Simulation summary

With r²SCAN, we obtain for Ti2Si (space group I4/mcm) a mean atomic volume of 15.4 Å³ per atom. With PBEsol, we obtain for LaSnBi (space group Cmcm) a mean atomic volume of 30.0 Å³ per atom. Calculations on MnNi12Sb3 (space group P4/mmm) with r²SCAN yield a mean atomic volume of 12.2 Å³ per atom. Calculations on Nb6FeAl (space group Pm-3) with rev-vdW-DF2 yield a mean atomic volume of 16.6 Å³ per atom. With r²SCAN, we obtain for MgCdZn2S4 (space group I-4) a mean atomic volume of 21.7 Å³ per atom. Calculations on melilite-type Ba2MgGe2O7 with r²SCAN yield a mean atomic volume of 16.3 Å³ per atom. With r²SCAN, we obtain for monoclinic gallium oxide a mean atomic volume of 10.5 Å³ per atom. As measured, it has a volume of 10.44 Å³/atom (273 K, diffraction). With r2SCAN+rVV10, we obtain for Pb2CrO5 (space group C2/m) a mean atomic volume of 15.7 Å³ per atom. Experimentally, it has a volume of 16.09 Å³/atom (diffraction). Calculations on L12 Fe3Ge with r²SCAN yield a mean atomic volume of 12.3 Å³ per atom. In the lab, Fe3Ge (P63/mmc) shows a volume of 12.21 Å³/atom (diffraction). Calculations on BaSi4O9 (space group P-6c2) with r²SCAN yield a mean atomic volume of 12.3 Å³ per atom. Calculations on TaFeSi (space group Pnma) with r²SCAN yield a mean atomic volume of 13.6 Å³ per atom. With r²SCAN, we obtain for ZnAlAsS (space group R3m) a mean atomic volume of 21.3 Å³ per atom.